| crystal | space group | system | theory | remark | result | expt. |
|---|---|---|---|---|---|---|
| FeAlSi2 | Cmce | - | r2SCAN | - | K_0 167 GPa | - |
| CaIrF6 | R-3 | - | the RPA on formation and cohesion (on r2SCAN's orbitals) | - | RPA cohesive energy 4.10 eV per atom; energy of formation from the elements within the RPA -2.46 eV per atom | - |
| Hf3Co2Si3 | Cmcm | - | r2SCAN | - | E_f -0.8 eV per atom | - |
| β-bismuth monoiodide | C2/m, no. 12 | (401̄)-oriented surface | r2SCAN+rVV10 | - | surface energy σ 0.2 J/m^2 | - |
| Heusler Co₂NbGa | - | - | the RPA on formation and cohesion (on r2SCAN's orbitals) | - | RPA cohesive energy 4.82 eV per atom | - |
| orthorhombic Sr₂CuF₆ | Cmce, no. 64 | - | r2SCAN+U | - | volume per atom 15 Å³ per atom | volume 14.88 Å³/atom (diffraction) |
| tetragonal lead dioxide | I4̄2d, no. 122 | - | r2SCAN | - | magnetization M 0.0 μB per atom | - |
| orthorhombic Na₂HgTe₂ | Ibam, no. 72 | - | r2SCAN+rVV10 | the crystal is unstable | energy liberated on incorporation of O₂ 4.51 eV per molecule | - |
| α-strontium disilicide | - | - | r2SCAN | - | magnetization M 0.0 μB per atom | - |
| Nb5N6 | P63/mcm | - | r2SCAN | - | magnetization M 0.0 μB per atom | - |
| tetragonal Nb₅As₄ | I4/m, no. 87 | - | r2SCAN | - | shear modulus μ 67 GPa; Young's modulus (Y) 169 GPa | - |
| hexagonal manganese monogermanide | P6₃/mmc, no. 194 | (202̄3)-oriented surface | r2SCAN | - | surface energy σ 1.3 J/m^2 | - |
| orthorhombic ScGaTe₃ | Cmc2₁, no. 36 | - | r2SCAN+rVV10 | - | shear modulus μ 16 GPa; Young's modulus (Y) 41 GPa | - |
| cubic ordered Mg₀.₂₅Zn₀.₇₅O | Pm3̄m, no. 221 | - | r2SCAN | - | magnetization M 0.0 μB per atom | - |
| cubic ScRhSe | F4̄3m, no. 216 | - | r2SCAN | - | K_0 125 GPa | - |
| hexagonal Co₆Si₂B | P6̄2m, no. 189 | (202̄1)-oriented surface | r2SCAN | - | surface energy σ 2.4 J/m^2 | - |
| orthorhombic Rb₂CrSe₃ | Cmcm, no. 63 | - | r2SCAN | - | volume per atom 31 Å³ per atom | - |
| layered perovskite Ca₃Ti₂O₇ | - | - | an optimally tuned hybrid (PBE-based) | - | offset of the lowest direct gap above the band gap, calculated with the optimally tuned hybrid 0.05 eV; optimally tuned α_SR 25.6 %; mean-square spread of the Wannier orbital chosen for optimal tuning 1.18 Å² | - |
| orthorhombic TiTa₂C₃ | Immm, no. 71 | (010)-oriented surface | r2SCAN | - | WF 3.5 eV | - |
| Ga4SnO7 | Pmn21 | - | r2SCAN | - | density 4.84 g/cc; formation energy with respect to competing phases 95 meV/atom; cohesive energy per atom 4.75 eV per atom | - |
| orthorhombic Mn₃Al₂Ge | Cmmm, no. 65 | (131)-oriented surface | r2SCAN | - | surface energy σ 1.2 J/m^2 | - |
| tetragonal Co₄Al | I4/m, no. 87 | - | PBEsol+DMFT at 600 K with a fixed double counting | - | magnetic-ion contribution to the states at the poorer edge of the DMFT gap (0 if there is no gap or a wide band sets it) 0.00 %; DMFT average long-lived local moment per Co atom 0.61 μB | - |
| trigonal Ti₂Mn₄Al₃ | P3̄m1, no. 164 | - | r2SCAN | - | shear modulus μ 67 GPa; Young's modulus (Y) 162 GPa | - |
| tetragonal ordered AlAs₀.₅P₀.₅ | P4̄m2, no. 115 | - | r2SCAN+rVV10 | - | volume per atom 22 Å³ per atom | - |
| orthorhombic Sr₂OI₂ | Ibam, no. 72 | - | derived from diffusion Monte Carlo on cohesion (with LDA's fixed nodes) and from the RPA on formation and cohesion (on r2SCAN's orbitals) | - | amount by which the random phase approximation underestimates the cohesive energy 0.18 eV per atom | - |
| Fe4Ni15Rh | P4/mmm | - | r2SCAN | - | maximum local magnetic moment 3.20 μB; magnetisation μ_0M 1.30 T; Fermi-level spin polarization magnitude 61 %; E(lowest non-FM order) − E(FM) 16 meV per magnetic atom | - |
| orthorhombic Mn₂FeCoP₂ | Pmc2₁, no. 26 | - | r2SCAN | - | density 6.79 g/cc; formation energy with respect to competing phases 12 meV/atom; cohesive energy per atom 4.35 eV per atom; electronic density of states at the Fermi level N(E_F) 0.44 per eV per atom | - |
| LiPrGe2 | Pnma | (210) surface | r2SCAN | - | surface energy σ 0.8 J/m^2 | - |
| cubic rubidium tetrathioarsenate | I4̄3m, no. 217 | - | diffusion Monte Carlo on cohesion (with LDA's fixed nodes) | - | DMC atomization energy per atom 3.17 eV per atom | - |
| rhombohedral SrBiMnFeO₆ | R3, no. 146 | - | r2SCAN | - | E_f -2.0 eV per atom | - |
| Ga4GeSb2Se | I-42m | - | r2SCAN | - | volume per atom 26 Å³ per atom | - |
| monoclinic antimony phosphate | P2₁/m, no. 11 | - | DD-r2SCANH with spin-orbit coupling | - | calculated E_gap 6.8 eV | - |